Calculated properties

MgZr6Sn (#187) was studied in DFT-HSE06 (remark: doubtful: it includes the strain energy of another functional's geometry), where its formation energy equals -0.19 eV/atom.
Within optB88-vdW, Mn2CoSn (#216) is found to have a magnetic moment of 1.85 μB/atom. Experimentally, it has a saturation moment per atom of 0.745 μB (polycrystal, 5 K, SQUID).
selenium dioxide (#19) was studied in DFT-PBEsol, where its lowest optical phonon at the zone centre (negative if imaginary) equals 52.27 cm⁻¹, its mean electronic relative permittivity equals 4.347 and its long-wavelength refractive index (mean over directions) equals 2.085. In the lab, SeO2 (P42/mbc) shows a refractive index of 1.76 (at 589 nm).
Sn2Ge2RuP4 (P1) was studied in DFT-r2SCAN, where its formation energy equals -0.18 eV/atom.
YNi2Al (#123) was studied in DFT (LDA) (remark: doubtful: it includes the strain energy of another functional's geometry), where its formation energy equals -0.41 eV/atom.
Within r2SCAN+rVV10, MoNi (#123) (lattice fixed to that of MoIr) (remark: doubtful) is found to have a magnetic moment of 0.45 μB/atom.
Within DFT-HSE06, TaRhNiMn (#119) (remark: doubtful: it relaxed to a cell whose proportions differ from the given one's by over 8%) is found to have a computed band gap of 0.00 eV.
Within r2SCAN+rVV10, Ni2InSb (P-6m2) is found to have a density of states within about 0.2 eV of the Fermi level of 0.512 states/eV per atom and a mean Fermi velocity of 6.619 10⁵ m/s.
Al4AsS3 (#139) was studied in DFT (LDA), where its volume equals 16.8 Å³/atom.
InAl3Ga3P4Sb3 (Cm) (+3% biaxial strain in the (001) plane, other dimensions held) was studied in DFT-PBEsol, where its energy relative to the unstrained cell equals 19.60 meV/atom and its mean in-plane stress, positive in tension equals 4.049 GPa.
Sc2InAlN4 (#65) was studied in DFT-HSE06, where its computed band gap equals 2.07 eV.
Within HSEsol, Co3NiCu8 (#164) is found to have a volume of 11.5 Å³/atom.
BaMg2SbBi (#156) was studied in MS-B86bl, where its volume equals 34.0 Å³/atom.
In3GaAl2Sb6 (#25) was studied in SevenNet-0 (machine-learned potential), where its shear modulus (Hill average) equals 13.31 GPa, its Young's modulus (Hill average) equals 35.97 GPa, its Poisson's ratio (Hill average) equals 0.351, its Vickers hardness (empirical estimate) equals 2.010 GPa, its longitudinal speed of sound in a polycrystal equals 3.417 km/s and its transverse speed of sound in a polycrystal equals 1.635 km/s.
Within DFT-PBEsol, Ca3BN3 (#123) is found to have a computed band gap of 0.50 eV.
MgGeSe2 (#186) was studied in rVV10, where its bulk modulus equals 36 GPa.
Na2GeMoN4 (#82) (uniaxial strain ∥ [001]: -1.6%) was studied in DFT-r2SCAN, where its static dielectric constant equals 12.6.
Within DFT-r2SCAN, Pt5InSi (P4/mmm) is found to have a density of 16.69 g/cm³, a mean distance to the nearest neighbour of 2.550 Å, a lattice constant a of 3.959 Å, a lattice constant c of 7.099 Å and a mean distance from the Si site to its 8 nearest neighbours of 2.450 Å.
Within DFT-PBEsol, Zr2V2CN3 (#6) is found to have a formation energy of -1.30 eV/atom.
Sc3NiCu2 (#123) (lattice fixed to that of Sc3NiZn2) was studied in AM05, where its density of states within about 0.2 eV of the Fermi level equals 0.777 states/eV per atom.
Within TASK, ordered HgSe0.125Te0.875 (#156) is found to have a computed band gap of 0.00 eV.
Within DFT-PBEsol, ordered AlAs0.5Sb0.5 (#25) is found to have a formation energy of -0.25 eV/atom.
Within WC, ordered Sc0.75Al0.25N (#12) ((001) biaxial strain, ε = -0.75%) is found to have a computed band gap of 0.23 eV.
Within r2SCAN+SOC, AgSn2 (#225) ((111) biaxial strain, ε = +1.6%) is found to have a density of states within about 0.2 eV of the Fermi level of 0.459 states/eV per atom, a mean Fermi velocity of 10.41 10⁵ m/s and a mean in-plane stress, positive in tension of -0.166 GPa.